Simulation summary

formula	symmetry	case	theory	remark	result	experiment
cubic In	Fm-3m	-	MACE-MPA-0 (machine-learned potential)	-	shear modulus (Hill average) 3.27 GPa; Young's modulus (Hill average) 9.46 GPa; elastic constant C11 31.06 GPa; elastic constant C12 28.15 GPa; elastic constant C44 5.58 GPa; Poisson's ratio (Hill average) 0.446	In (A6 (tetragonal), I4/mmm): Poisson's ratio = 0.455; In (A6, I4/mmm): shear modulus = 3.68 GPa; In (face-centred tetragonal, I4/mmm): Young's modulus = 10.8 GPa
LiAgH2	R-3m	-	PBE	-	mean electron mass 0.15 m_e	-
monoclinic InB2N3	Cm	-	vdW-DF-cx	-	volume 10.7 Å³/atom	-
orthorhombic ordered Sr0.5Ca0.5VO3	Cmcm	-	PBE+U	-	lattice constant a 7.770 Å; lattice constant b 7.680 Å; lattice constant c 7.790 Å	-
orthorhombic ordered Ge0.25Si0.75C	Amm2	lattice fixed to that of SnSi3C4	PBEsol	-	theoretical smallest direct gap 1.423 eV	-
orthorhombic HfNbN2	Imma	-	WC	-	volume 11.1 Å³/atom	-
VW3Ge4Si4	Imm2	-	PBEsol	-	theoretical band gap 0.00 eV	-
Hg2SeTe	C2/m	-	rev-vdW-DF2	-	volume 27.1 Å³/atom	-
tetragonal ordered Sn0.125Si0.375Ge0.5	I-42m	shear strain of +3.6% between the [001] and [110] directions	GFN1-xTB (tight binding)	without LO-TO splitting	top optical phonon 354 cm-1	-
orthorhombic InB3N4	Pmm2	-	WC	-	density of states within about 0.2 eV of the Fermi level 0.119 states/eV per atom	-
orthorhombic ordered Hf0.25Zr0.75O2	Pmm2	biaxially strained by +1% in the (010) plane	optB88-vdW	-	theoretical smallest direct gap 4.218 eV	-
trigonal GeTiCSn	P3m1	-	PBE	-	theoretical band gap 0.00 eV	-
hexagonal FeSe	P63mc	-	PET-OMat-S (machine-learned potential)	not the ground state	bulk modulus 34 GPa	FeSe (tetragonal, P4/nmm): bulk modulus = 30 GPa (high-pressure X-ray diffraction)
wurtzite InN	P63mc	-	PBE	-	volume 16.0 Å³/atom	volume = 15.39 Å³/atom (diffraction)
ferroelectric orthorhombic HfO2	-	biaxially strained by +1.5% in the (001) plane	PBEsol	-	energy relative to the unstrained cell 7.035 meV/atom; mean in-plane stress, positive in tension 6.848 GPa	-
příbramite (CuSbSe2)	-	-	LDA+U	-	theoretical smallest direct gap 0.891 eV	-
monoclinic Li6Hf2O7	C2/c	-	HSE06@PBE	-	theoretical smallest direct gap 5.942 eV	-
Hf2CS MAX phase	-	-	PET-OMAD-S (machine-learned potential)	-	volume 14.5 Å³/atom	-
trigonal CSi5	P3m1	P = 3 GPa	PBEsol	-	volume 16.1 Å³/atom	-
monoclinic MgSn2GeO4	Cm	-	LDA	-	theoretical smallest direct gap 1.207 eV	-
monoclinic Na3Cu5O4	Cm	biaxially strained by -2.4% in the (001) plane	PET-OMat-S+D3(BJ) (machine-learned potential)	-	volume 13.3 Å³/atom	-
ZnSiO3	Cm	-1% uniaxial strain along [001]	PBEsol	-	volume 9.9 Å³/atom	unstrained ZnSiO3 (C2/c): volume = 11.05 Å³/atom (diffraction)
Cs3As5O9	P31m	-	MACE-MPA-0 (machine-learned potential)	-	energy of formation -1.59 eV/atom	-
Mg3ZnS4	C2/m	-1.2% biaxial strain in the (010) plane	r2SCAN	-	longest distance from Zn to its first shell of neighbours 2.550 Å; strain normal to the (010) plane 0.721 %	-